Calculated properties

Task: estimate the LDA result for PbZnBiCl (P-6m2) (-2% biaxial strain in the (0001) plane).
Answer: density of states within about 0.2 eV of the Fermi level 0.270 states/eV per atom

In experiments on Ti (P63/mmc), the plasma energy is 2.52 eV (Drude fit by eye to infrared optical constants).
Task: estimate the PBE result for omega-phase Ti.
Answer: density of states within about 0.2 eV of the Fermi level 0.962 states/eV per atom, mean Fermi velocity 2.178 10⁵ m/s, Drude plasma energy (mean over directions) 2.929 eV, Drude plasma energy (in the basal plane) 2.896 eV, Drude plasma energy (along c) 2.994 eV and resistivity times mean free path, ρλ (mean over directions) 16.37 10⁻¹⁶ Ω m²